formula; space group; system; method; remark; ω_max(Γ) [1/cm]; lab value
Cd2AsCl; P3m1; -; MACE-MPA-0 (machine-learned potential); without LO-TO splitting; 206; -
L10 PtNi; P4/mmm; 4 GPa; AM05; without LO-TO splitting; 249; -
PbCdI4; P3m1; under biaxial strain of +3.6% in the (0001) plane, other dimensions fixed; PET-OMAD-S+D3(BJ) (machine-learned potential); without LO-TO splitting; 128; -
MgZnTe2; P-4m2; -; LDA; "doubtful; without LO-TO splitting"; 300; -
TiTaWAl9; Fmm2; -; MACE-MPA-0 (machine-learned potential); without LO-TO splitting; 377; -
titanium monosilicide; Cmmm; under biaxial strain of +3% in the (001) plane, other dimensions fixed; r²SCAN; without LO-TO splitting; 337; -
HfO2; P42/nmc; at 2 GPa; PBE; without LO-TO splitting; 665; HfO2 (monoclinic, P21/c) at ambient pressure: highest zone-centre phonon = 774 cm⁻¹ (highest Raman-active mode, Raman spectroscopy)
Mg2AsBr; R3m; 4 GPa; vdW-DF-cx; without LO-TO splitting; 369; -
dipalladium silicide; Fm-3m; (001) in-plane biaxial strain of +1%; PET-OMat-S (machine-learned potential); without LO-TO splitting; 303; -
HCdOBr; P6_3mc; in the HCdOCl lattice; PBE; without LO-TO splitting; 3605; -
hexagonal close-packed nickel; -; -; PBEsol; without LO-TO splitting; 306; -
ordered YCl1.5Br1.5; Pm; -; PET-MAD-S 1.6 (machine-learned potential); without LO-TO splitting; 254; -
GeSi2; P-3m1; under biaxial strain of +2% in the (0001) plane, other dimensions fixed; GFN1-xTB (tight binding); without LO-TO splitting; 400; -
cubic LaAlO3; Pm-3m; +2.25% biaxial strain in the (001) plane; MACE-MPA-0+D3(BJ) (machine-learned potential); without LO-TO splitting; 698; -
ZrSe2; P-3m1; +2% uniaxial strain along [1-100]; MACE-MPA-0+D3(BJ) (machine-learned potential); without LO-TO splitting; 224; -
Li2CdSnS4; I-42m; -; PET-OMat-S+D3(BJ) (machine-learned potential); without LO-TO splitting; 402; -
Tl2CdGeTe4; I-42m; -; PBEsol; without LO-TO splitting; 213; -
Hf2GeSiO8; Cmmm; -; PBEsol; without LO-TO splitting; 827; -
TiMoN2; P63/mmc; -; AM05; without LO-TO splitting; 632; -
rock-salt VC; Fm-3m; at 12 GPa; LDA; without LO-TO splitting; 622; -
hafnium germanate; P-42_1m; -; PBE; without LO-TO splitting; 787; -
NbW3O8; Cm; -; MACE-MPA-0 (machine-learned potential); without LO-TO splitting; 722; -
niobium(IV) telluride; R3m; -; r2SCAN+rVV10; without LO-TO splitting; 237; NbTe2 (monoclinic distorted 1T, C2/m): highest zone-centre phonon = 254.1 cm⁻¹ (Raman spectroscopy)
MgGa2N2F2; F-43m; -; SevenNet-0 (machine-learned potential); without LO-TO splitting; 590; -